DFT results

| Formula | Space group | Case | lab value | Theory | Remark | Result |
|---|---|---|---|---|---|---|
| Hf5Ge3Si | P63/mcm | (11-22) surface | - | DFT-r2SCAN | - | surface energy 1.76 J/m2 |
| CdBe4Te5 | Pmn21, orthorhombic | - | - | DFT-r2SCAN | - | bulk modulus 53 GPa |
| LiAgCuMg4In2AlS10 | P1, triclinic | - | - | DFT-r2SCAN | - | energy of formation -1.18 eV/atom |
| Au2Zr5N4 | P-3m1, trigonal | - | - | DFT-r2SCAN | - | shear modulus 81 GPa; Young's modulus 213 GPa |
| Mg3Hf4Co4Cu3Sb7 | R3, rhombohedral | - | - | DFT-r2SCAN | - | volume 18.8 Å³/atom |
| TiTc | Pm-3m, cubic | - | - | DFT-PBEsol | - | bulk modulus 222 GPa |
| Ba2HfRuSiO3 | P4/nmm, tetragonal | - | - | DFT-r2SCAN | - | shear modulus 57 GPa; Young's modulus 142 GPa |
| V4Cd2C3(0001) surface | R-3m, rhombohedral | - | - | DFT-r2SCAN | - | work function 4.39 eV |
| TiO2 | C2/m, monoclinic | - | TiO2 (P42/mnm): volume = 10.39 Å³/atom (diffraction) | DFT-r2SCAN | - | volume 11.9 Å³/atom |
| BeZrN2(11-21) surface | P3m1, trigonal | - | - | DFT-r2SCAN | - | surface energy 1.54 J/m2 |
| KSrSb | F-43m, cubic | - | - | DFT-HSE06 | - | computed least direct gap 2.16 eV; computed band gap with spin-orbit coupling 1.84 eV |
| Si15C17 | Pm, monoclinic | - | - | DFT-r2SCAN | - | density 3.24 g/cm³; energy above competing phases 100 meV/atom; cohesive energy 6.41 eV/atom |
| TlInCl2 | Amm2 | - | - | r²SCAN+rVV10 | - | volume 28.9 Å³/atom |
| LaSc19Hf4N24 | I4/mmm, tetragonal | - | - | DFT-r2SCAN | - | volume 11.7 Å³/atom |
| Co3Ni2Al4Si2 | Immm | - | - | DFT-r2SCAN | the magnetic order is undecided | net moment 0.00 μB/atom |
| Mg5Zn14AlO(OH)20F19 | P1, triclinic | - | - | DFT-r2SCAN | - | shear modulus 48 GPa; Young's modulus 126 GPa |
| BaY3Si4 | Pmmn, orthorhombic | - | - | DFT-r2SCAN | - | shear modulus 24 GPa; Young's modulus 61 GPa |
| InAl3P4 | I-42m | (102) surface | - | DFT-r2SCAN | - | surface energy 0.95 J/m2 |
| Ag2HgSnTe4(101) surface | I-42m, tetragonal | - | - | r²SCAN+rVV10 | perhaps lowered by a distortion | surface energy 0.36 J/m2 |
| Zr5Ge2(11-1) surface | C2/c, monoclinic | - | - | DFT-r2SCAN | - | surface energy 1.75 J/m2 |
| GeSe(010) surface | Pnnm, orthorhombic | - | - | r²SCAN+D4 | - | surface energy 0.29 J/m2 |
| MgSc2HfTe6 | Fdd2, orthorhombic | - | - | r²SCAN+rVV10 | - | volume 29.6 Å³/atom |
| C12As4N12BrF31(10-1) surface | P1, triclinic | - | - | r²SCAN+rVV10 | - | surface energy 0.11 J/m2 |
| Sc2Zr10Ga4C7Br | R3m, rhombohedral | - | - | DFT-r2SCAN | the magnetic order is undecided | net moment 0.05 μB/atom |